Cu2Al (Fddd) | r2SCAN meta-GGA | computed band gap: 0.0 eV
PaPO (P4/nmm) | TASK | computed band gap: 0.0 eV
diarsenic trioxide (I-43d) | DD-r2SCANH with spin-orbit coupling | computed band gap: 5.7 eV; vs lab value: As2O3 (phase not stated): band gap 4.0 eV
CdI (P-3m1) | DD-r2SCANH with spin-orbit coupling | computed band gap: 3.1 eV
CdZnSeS (P3m1) | r2SCAN+rVV10 | computed band gap: 1.7 eV; vs lab value: Cd0.5Zn0.5S0.5Se0.5 (wurtzite, P63mc): band gap 2.43 eV (film, 300 K, optical transmission)
KIn3S4 (I422) | HSE06 hybrid DFT | computed band gap: 2.4 eV
PbBiReO7 (R-3) | HSE06 hybrid DFT | computed band gap: 2.5 eV
K2Na8Ba2O7 (P-3m1) | r2SCAN meta-GGA | computed band gap: 2.6 eV
PbZrS3 (Pnma) | r2SCAN meta-GGA | computed band gap: 1.6 eV
ScGa7Al2O15 (R-3) | HSE06 hybrid DFT | computed band gap: 5.2 eV
LaTa3B2 (P6/mmm) | r2SCAN+rVV10 | computed band gap: 0.0 eV
DyCo3B2 (P6/mmm) | r2SCAN meta-GGA (remark: 4f levels left out) | computed band gap: 0.0 eV
Ba2OTe (R-3m) | HSE06 hybrid DFT | computed band gap: 1.7 eV; vs lab value: Ba2OTe (P4/nmm): optical gap 3.0 eV (approximate value)
LuRu (Pm-3m) | GGA-PBE | computed band gap: 0.0 eV
Ni2B2O (I4/mmm) | GGA-PBE | computed band gap: 0.0 eV
Na5O(OH)3 (Cm) | r2SCAN meta-GGA | computed band gap: 2.1 eV